First-principles data

Ti2MnFe2Si [Cmcm] by r²SCAN → formation energy per atom -0.46 eV/atom
orthorhombic Sc2Ba2O5 [Ima2] by r²SCAN → formation energy per atom -3.41 eV/atom
tetragonal NiYP2 [I-4m2] by r²SCAN → formation energy per atom -1.15 eV/atom
Ir3Si [I4/mcm] by PBEsol → formation energy per atom -0.41 eV/atom [experiment: formation enthalpy -36.7 kcal/mol (298 K)]
monoclinic InCa2LiAs2Te [C2/m] by r²SCAN+rVV10 → formation energy per atom -1.21 eV/atom
orthorhombic Cu4NiBa5 [Cmcm] by r²SCAN → formation energy per atom 0.03 eV/atom
Cu2AuAl3O6 [P-3m1] by r²SCAN → formation energy per atom -2.22 eV/atom
D019 yttrium trialuminide by r²SCAN → formation energy per atom -0.47 eV/atom [experiment: formation enthalpy -0.4809 eV/atom (Calvet calorimetry)]